First-principles data

formula & symmetry & system & lab value & method & remark & result \\
\hline
Tl₂MgF₄ & I4/mmm & - & - & DFT-PBEsol & - & minimum optical phonon frequency ω_min at the Γ point (imaginary modes negative) 36.43 cm⁻¹; average ε_∞ 3.571; static refractive index n(0) averaged over directions 1.890; extraordinary minus ordinary refractive index -0.055 \\
LaYGa2 & Amm2 & - & - & DFT-PBEsol & - & minimum optical phonon frequency ω_min at the Γ point (imaginary modes negative) 85.90 cm⁻¹; electron-phonon coupling constant λ 0.407; mean free path of electrons at 300 K 3.397 nm \\
BaAl₂As₂ & R-3m & - & - & PET-OMat-S (machine-learned potential) & - & formation energy per atom -0.62 eV per atom \\
Y₄AsP₂Se & P2/m & +1.5% biaxial strain in the (001) plane & - & PET-OMat-S (machine-learned potential) & - & V/N 24.0 Å3/atom \\
ZrPdIn & Cmcm & - & - & DFT (r2SCAN) & - & density ρ 8.926 g/cc; ⟨d_NN⟩ 2.800 Å; cell parameter a 4.466 Å; cell parameter along the b axis 11.48 Å; cell length c 4.537 Å; average of the 13 shortest interatomic distances from the Zr site 3.106 Å \\
CdPb3Se2STe & Cm & on the lattice of CdHg3Se2STe & - & DFT (r2SCAN) & without LO-TO splitting & highest-frequency Γ mode without LO–TO splitting 253 cm⁻¹ \\
CrO2 & Pa-3 & - & CrO2 (P42/mnm): highest zone-centre phonon 682 cm⁻¹ (polarized Raman spectroscopy) & DFT-PBEsol & without LO-TO splitting & highest-frequency Γ mode without LO–TO splitting 585 cm⁻¹ \\
KCaI₃ & Cmcm & - & - & PET-OMat-S+D3(BJ) (machine-learned potential) & - & highest Γ-point phonon frequency of the simulation cell 196.5 cm⁻¹ \\